DFT results

[LDA (VWN)] BN (space group Fmm2): calculated lowest direct band-gap energy E_dir = 4.360 eV; vs experiment: BN (hexagonal (layered), P63/mmc): smallest direct gap 6.42 eV (film, 300 K, photocurrent excitation spectroscopy)
[r2SCAN+rVV10] Mg2C (space group Fm-3m): calculated lowest direct band-gap energy E_dir = 1.989 eV
[HSE06@PBE] 3C-SiC, at 9 GPa: calculated lowest direct band-gap energy E_dir = 5.819 eV; vs experiment: SiC (3C, F-43m) at ambient pressure: smallest direct gap 6.0 eV (298 K)
[PW91] cubic ZnSe: calculated lowest direct band-gap energy E_dir = 1.143 eV; vs experiment: band gap 2.82 eV (zincblende, 0 K)
[DFT-PBEsol] wurtzite CdSe (space group P6_3mc): calculated lowest direct band-gap energy E_dir = 0.531 eV; vs experiment: band gap 1.73 eV (wurtzite)
[DFT-PBEsol] AgGaS2 (space group I-42d), at the lattice parameters of AgInS2: calculated lowest direct band-gap energy E_dir = 0.558 eV; vs experiment: unstrained AgGaS2 (I-42d): band gap 2.64 eV (300 K, direct, absorption)
[DFT (LDA)] wurtzite AlN (space group P63mc), -2.25% biaxial strain in the (0001) plane, other dimensions held: calculated lowest direct band-gap energy E_dir = 4.948 eV; vs experiment: unstrained AlN (wurtzite, P63mc): band gap 6.2 eV (298 K)
[DFT-PBE] MgZn2O3 (space group P3m1), +1% uniaxial deformation along [0001]: calculated lowest direct band-gap energy E_dir = 1.298 eV; vs experiment: MgZn2O3 (alloy, P63mc): band gap 3.99 eV (film, optical transmission)
[HSE06@PBE] ZrCO4 (space group I4_1/amd): calculated lowest direct band-gap energy E_dir = 6.784 eV
[DFT-HSE06] LiPbF3 (space group Pm-3m): calculated lowest direct band-gap energy E_dir = 5.187 eV
[GLLB-SC] stishovite (SiO2) (space group P4_2/mnm), -2% uniaxial deformation along [110]: calculated lowest direct band-gap energy E_dir = 8.843 eV; vs experiment: unstrained SiO2 (P42/mnm): optical gap 8.75 eV (single crystal, 290 K, optical absorption threshold)
[GW (G0W0 from PBE)] A-type La2O3: calculated lowest direct band-gap energy E_dir = 5.503 eV; vs experiment: La2O3 (C-form, Ia-3): optical gap 5.6 eV (film, onset of strong absorption, UV absorption edge)
[TPSS] cooperite (PtS), at 16 GPa: calculated lowest direct band-gap energy E_dir = 0.805 eV; vs experiment: PtS (tetragonal, B17, P42/mmc): band gap 0.64 eV (polycrystal, thermal gap, p-type)
[PBE0@PBE] zincite (ZnO), (0001) in-plane biaxial strain of +1.6%, no out-of-plane cell relaxation: calculated lowest direct band-gap energy E_dir = 3.224 eV; vs experiment: unstrained ZnO (hexagonal, P63mc): band gap 3.3 eV
[DFT-PBEsol] K2NaInF6 (space group Fm-3m): calculated lowest direct band-gap energy E_dir = 5.447 eV
[DFT-PBE] ScAlN2 (space group P4/mmm), -0.5% uniaxial strain along [110]: calculated lowest direct band-gap energy E_dir = 0.709 eV
[DFT-HSE06] zinc blende ZnTe, biaxially strained by -1.2% in the (001) plane: calculated lowest direct band-gap energy E_dir = 2.275 eV; vs experiment: unstrained ZnTe (zinc blende, F-43m): band gap 2.25 eV
[HSE06@PBE] rock salt SrS (space group Fm-3m), biaxially strained by +1.5% in the (111) plane: calculated lowest direct band-gap energy E_dir = 3.971 eV; vs experiment: unstrained SrS (NaCl type, Fm-3m): smallest direct gap 4.83 eV (single crystal, 2 K, direct gap at X point)
[DFT-PBE] MgMoN2 (space group P6_3/mmc), biaxially strained by -1% in the (0001) plane: calculated lowest direct band-gap energy E_dir = 1.732 eV
[mBJ] wurtzite CdTe (space group P6_3mc), at 6 GPa: calculated lowest direct band-gap energy E_dir = 2.088 eV; vs experiment: CdTe (P63mc): band gap 1.47 eV (film, UV-Vis absorption)
[DFT (LDA)] antifluorite Li2Te: calculated lowest direct band-gap energy E_dir = 3.097 eV
[TASK] K2S (space group Fm-3m), at 3 GPa: calculated lowest direct band-gap energy E_dir = 5.545 eV
[DFT-HSE06] GeO2 (space group I4_1/amd): calculated lowest direct band-gap energy E_dir = 4.926 eV; vs experiment: GeO2 (rutile, P42/mnm): band gap 4.68 eV (10 K, optical absorption)
[B3LYP] YScGaN3 (space group P3m1), at the lattice parameters of YScInN3: calculated lowest direct band-gap energy E_dir = 3.428 eV